According to r²SCAN+U, triclinic TiCl3 in P-1 (remark: the magnetic order is undecided) has a magnetic moment per atom of 0.00 Bohr magnetons per atom.

According to DFT-r2SCAN, monoclinic Na5Mn5P4N in C2/m has a calculated band gap of 0.99 eV.

At the DFT-PBE level, orthorhombic NiSeO3 in Pnma shows a formation energy of -0.71 eV atom⁻¹. Measurements on NiSeO3 (phase not stated) find a formation enthalpy of -135.6 kcal/mol (298 K).

At the DFT-r2SCAN level, monoclinic Mn2Au5 in C2/m shows a ρ_calc of 15.42 g cm⁻³, a decomposition energy ΔEd (compound minus competing phases) of 7 meV per atom, a cohesive energy of 3.62 eV atom⁻¹ and a N(EF) of 0.25 per eV per atom.

According to DFT-PBE, orthorhombic Zr3FeB5 in Amm2 has an average volume per atom of 11.2 Å³ per atom.

According to DFT-r2SCAN, TiTc3 in Fm-3m has an average volume per atom of 14.5 Å³ per atom.

According to DFT-r2SCAN, trigonal Th2AsN2 in P-3m1 has a ρ_calc of 9.06 g cm⁻³, a cohesive energy of 6.56 eV atom⁻¹ and a N(EF) of 0.49 per eV per atom.

At the PBEsol+DMFT at 600 K with a fixed double counting level, orthorhombic TaCoGe in Pnma (double counting: fixed, kelvin: 600) shows a DMFT magnetic-ion character of the band-edge states (lesser of the two edge values, 0 if there is no gap or a broad band defines it) of 0.0 %.

At the DFT-HSE06 level, bixbyite Gd2O3 shows a calculated minimum direct energy gap of 5.27 eV and a ρ_calc of 7.64 g cm⁻³. When it is measured, the density is 7.65 g/cm³ (cubic, theoretical density). When Gd2O3 (C2/m) is measured, the optical gap is 5.1 eV (roughly, at an unstated temperature, by electron energy-loss spectroscopy, on a thinned polycrystal).

According to r²SCAN+U, Sr2VWO6 in P21/c has a magnetic moment per atom of 0.00 Bohr magnetons per atom.

At the DFT-HSE06 level, rhombohedral TlZnVO4 in R3 shows a calculated minimum direct energy gap of 4.61 eV.

At the rev-vdW-DF2 level, SCl6 in R3m shows a formation energy of -0.24 eV atom⁻¹.

According to DFT-PBE, orthorhombic TlF in Cmcm has a magnetic moment per atom of 0.00 Bohr magnetons per atom.

According to DFT-r2SCAN, cubic KSrTiOsO6 in F-43m has a ρ_calc of 6.40 g cm⁻³ and a cohesive energy of 5.71 eV atom⁻¹.

At the r²SCAN with independent particles and HSE06's gap level, tetragonal Mg2CoH5 in I4mm (gap: HSE06, wavelength: 589, thickness: 500) shows an independent-particle electronic dielectric constant of 5.96.

At the GW (G0W0 from r²SCAN) level, cubic CsK2Sb (start: r²SCAN) shows a calculated band gap of 2.23 eV. In experiments on it, the band gap is 1.0 eV (cubic, AlCu2Mn type, p-type).

According to r²SCAN+rVV10, Rb2O in I41/amd has an average volume per atom of 33.6 Å³ per atom. Measurements on Rb2O (Fm-3m) find a volume of 25.52 Å³/atom (diffraction).

According to r²SCAN+rVV10, cubic Sr2CrRuO6 in Fm-3m has a formation energy of -2.49 eV atom⁻¹.

According to DFT-PBE, rhombohedral CsNbBr6 in R-3 has an average volume per atom of 38.8 Å³ per atom.

According to DFT-r2SCAN, Ti2NbPt in Ama2 has a ρ_calc of 9.75 g cm⁻³, a decomposition energy ΔEd (compound minus competing phases) of -38 meV per atom, a cohesive energy of 6.02 eV atom⁻¹ and a N(EF) of 0.59 per eV per atom.

According to DFT-r2SCAN, Mg3Au in P63/mmc has a magnetic moment per atom of 0.00 Bohr magnetons per atom.

At the DFT-r2SCAN level, triclinic Na2Ba2W3O12 in P1 shows a shear modulus G of 14.8 GPa and a modulus of elasticity in tension of 39 GPa.

At the DFT-r2SCAN level, orthorhombic Ti6Pd5As6 in Amm2 shows a ρ_calc of 7.65 g cm⁻³, a decomposition energy ΔEd (compound minus competing phases) of 51 meV per atom, a cohesive energy of 4.67 eV atom⁻¹ and a N(EF) of 0.08 per eV per atom.

At the DFT-PBE level, orthorhombic RbEuCl3 in Pnma shows a formation energy of -2.27 eV atom⁻¹.